Simulation summary

At the r²SCAN level, rhombohedral SnGeSTe (space group R3m) shows a theoretical widest gap near the Fermi level of 0.479 eV and a theoretical gap between filled and empty levels of 0.479 eV.
At the PBEsol level, CsCl-type SiRu (space group Pm-3m) shows a lattice constant a of 2.910 Å. Measurements on it find a = 2.909 Å (CsCl type).
At the r²SCAN level, the (001) α-Sr2CrO4 surface (12.5 Å thick film) shows a work function of 2.97 eV.
According to PBE, the (001) surface of CoPtNi (space group P2/m) (19.2 Å film) has a work function of 5.02 eV.
According to PBE, orthorhombic Au2SiP2 (space group Cmcm) has a volume of 20.2 Å³/atom.
According to PBEsol, the (100) orthorhombic TiW surface (space group Cmmm) (7.8 Å thick film) has a mean distance to the nearest neighbour of 2.622 Å, a distance between the film's outermost nuclei of 6.170 Å and a shortest distance between two atoms of 2.564 Å.
At the r²SCAN level, YHfNi4 (space group F-43m) shows a density of states within about 0.4 eV of the Fermi level of 0.674 states/eV per atom and an energy of mixing from HfNi2 and YNi2 in the Fd-3m structure of 57.28 meV/atom.
According to LDA (VWN), a freestanding sheet of rhombohedral antimony triselenide (2 ML) has a theoretical band gap of 0.22 eV. As measured, bulk Sb2Se3 (Pnma) has a band gap of 1.2 eV (300 K).
At the revPBE level, a neutral Sc vacancy (site 1 of 2) in Sc4InGaN6 (space group C2/m) (24-atom cell, from the pure elements) (remark: doubtful: it includes the strain energy of another functional's geometry) shows a formation energy of 8.64 eV.
At the PBEsol level, rhombohedral Hf3TiC2N2 (space group R3m) shows a density of states within about 0.4 eV of the Fermi level of 0.255 states/eV per atom.
According to PBEsol, trigonal GaAl2Sb3 (space group P3m1) has a lattice constant a of 4.350 Å, a lattice constant c of 10.65 Å, a density of 4.653 g/cm³, a mean distance to the nearest neighbour of 2.659 Å and a shortest distance between two atoms of 2.649 Å.
According to PBE, a (001) slab of cubic CoSbS (cobalt antimony sulfide) (space group P2_13) (11.7 Å thick film) has a theoretical smallest direct gap of 0.197 eV. Measurements on bulk CoSbS (Pbca) find a band gap of 0.62 eV (single crystal, 10 K, absorption edge in optical conductivity).
According to MACE-MPA-0+D3(BJ) (machine-learned potential), the (11-20) wurtzite indium(III) antimonide surface (space group P6_3mc) (9.4 Å thick film) has a surface energy of 0.53 J/m2.
According to PBEsol, the (11-20) trigonal MgBe2As2 surface (space group P-3m1) (11.3 Å thick film) has an electron affinity of 3.81 eV.
According to PBE+D3(BJ), a freestanding sheet of tetragonal Ag4BrClI2 (space group I4mm) (2 ML) (remark: doubtful) has an electron affinity of 4.96 eV.
At the PET-OMAD-S (machine-learned potential) level, triclinic Cd3Hg5Zn2Te10 (space group P1) shows a bulk modulus of 42 GPa.
According to PBEsol, a neutral N interstitial in rock-salt ZrN (space group Fm-3m) (32-atom cell) has a density of states within about 0.4 eV of the Fermi level of 0.322 states/eV per atom.
At the SevenNet-0 (machine-learned potential) level, a neutral germanium-site vacancy (site 7 of 7) in monoclinic Sn2SiGe7 (space group Cm) (30 atoms per supercell, pure elements as reference) shows a formation energy of 1.44 eV.
According to PBE, the (100) tetragonal Al5As2Sb3 surface (space group I-4m2) (8.5 Å thick film) (remark: doubtful: it includes the strain energy of another functional's geometry) has a surface energy of 0.56 J/m2.
At the WC level, Sn substituting for Bi in InBi (space group P4/nmm) (6.25% Sn) shows a density of states within about 0.4 eV of the Fermi level of 0.395 states/eV per atom.
At the HSE06@PBE level, the (110) surface of CsCl (space group Pm-3m) (11.2 Å film) shows a theoretical smallest direct gap of 5.710 eV. Measurements on bulk CsCl (CsCl type, Pm-3m) find a band gap of 8.3 eV (mostly low-temperature values).
According to PBE, a neutral Ti vacancy in cubic SrTiO3 (space group Pm-3m) (40-atom cell, from the pure elements) has a formation energy of 14.45 eV.
At the PET-OMAD-S (machine-learned potential) level, a neutral tungsten-on-selenium antisite (site 4 of 4) in monoclinic WMoSe4 (space group C2/m) (24 atoms per supercell, pure elements as reference) (remark: doubtful: it includes the strain energy of another functional's geometry) shows a formation energy of 5.64 eV.
According to TPSS, neutral interstitial carbon in trigonal TaGe2 (tantalum digermanide) (space group P3_212) (27 atoms per supercell) has a density of states within about 0.4 eV of the Fermi level of 0.318 states/eV per atom.
At the GLLB-SC level, the (100) surface of Ga2AlAs2Sb (space group I-4m2) (4.2 Å film) shows a theoretical band gap of 1.76 eV.
According to HSE06@PBE, the (0001) α-quartz silicon dioxide surface (11.0 Å thick film) has an ionization energy of 9.77 eV. In experiments on SiO2 (amorphous), the ionisation energy is 9.4 eV.
According to HSE03, Cd8TeSe7 (space group P3m1) has a theoretical band gap of 1.19 eV.
At the PBEsol level, the (11-20) hexagonal BeTiB surface (space group P-6m2) (9.8 Å thick film) shows a work function of 4.34 eV.
According to r²SCAN, the (100) tetragonal Y3Al2 surface (space group P4_2/mnm) (4.1 Å thick film) (remark: doubtful: it includes the strain energy of another functional's geometry) has a surface energy of 1.32 J/m2.
At the HSE06@PBE level, neutral interstitial hydrogen in AlN (aluminum nitride) (48 atoms per supercell) shows a theoretical widest gap near the Fermi level of 2.434 eV, a theoretical gap between filled and empty levels of 2.172 eV, a net spin moment of the cell of 1 μB and a largest spin moment on one atom of 0.186 μB. In experiments on undoped AlN (wurtzite, P63mc), the band gap is 6.23 eV.
According to PBEsol, the (100) layered perovskite KLaTiO4 surface (9.5 Å thick film) has a theoretical band gap of 2.53 eV. As measured, bulk KLaTiO4 (P4/nmm) has a band gap of 4.09 eV (powder).
According to rVV10, bismuth on the niobium site in hexagonal NbWS4 (space group P-6m2) (1 out of 4) has a density of states within about 0.4 eV of the Fermi level of 0.235 states/eV per atom.